Simulation summary

In2TeS (space group Fmmm), -1.6% uniaxial strain along [001] by PET-MAD-S 1.6 (machine-learned potential) -> energy relative to the unstrained cell 0.601 meV/atom, uniaxial stress, positive in tension -0.412 GPa
TaNbP2 (space group P3m1) by PBEsol -> mean Fermi velocity 2.023 10⁵ m/s
2H-gallium arsenide, uniaxial strain ε = -0.75% along [0001] by PBEsol (remark: without LO-TO splitting) -> top optical phonon 270 cm⁻¹ [measured: GaAs (P63mc): highest zone-centre phonon = 267 cm⁻¹ (nanostructure, Raman scattering at room temperature)]
La4MnFe3Si4 (space group P-4m2) by PBE -> net moment 0.21 μB per atom
tetragonal strontium zirconate by PBEsol -> energy relative to the Pm-3m structure -44.15 meV/atom
ordered Sr0.75Ca0.25Se (space group Cmmm) by PET-OMAD-S+D3(BJ) (machine-learned potential) -> bulk modulus 50 GPa
GeHf2N4 (space group Pm) by GLLB-SC -> calculated band gap 2.78 eV
ReSSe, 2D sheet, constrained to the WSSe lattice by r2SCAN+rVV10 (remark: doubtful) -> work function 4.37 eV
Sc2TiBiO6 (space group R3) by MACE-MPA-0 (machine-learned potential) -> energy of formation -2.91 eV per atom
ordered Ge0.125Si0.875 (space group Amm2), uniaxial strain ε = -0.5% along [001] by PBEsol -> lowest optical phonon at the zone centre (negative if imaginary) 82.42 cm⁻¹
CuZn5O6 (space group Cm) by PBE -> volume 12.3 Å³ per atom
LaAs2FeO6 (space group R3m) by PBE -> hole mass (harmonic mean over directions) 1.079 m_e, largest spin moment on one atom 3.925 μB
Y2SiGeO7 (space group Cm), uniaxial strain ε = -2% along [010] by r2SCAN -> longest distance from Y to its first shell of neighbours 2.334 Å, mean transverse strain 0.627 %
hafnium silicate (HfSiO4) (space group P-6m2), -4.5% equibiaxial strain in (0001) by PBEsol -> lowest optical phonon at the zone centre (negative if imaginary) -133.3 cm⁻¹, mean electronic relative permittivity 2.260, long-wavelength refractive index (mean over directions) 1.503, birefringence (extraordinary less ordinary index) 0.030 [measured: unstrained HfSiO4 (phase not stated): electronic permittivity = 3.8]
Mg2CdHgTe4 (space group Cm), -1.5% equibiaxial strain in (001) by mBJ -> hole mass (harmonic mean over directions) 0.373 m_e
La2NiZnSb4 (space group P-4m2) by SevenNet-0 (machine-learned potential) (remark: without LO-TO splitting) -> top optical phonon 159 cm⁻¹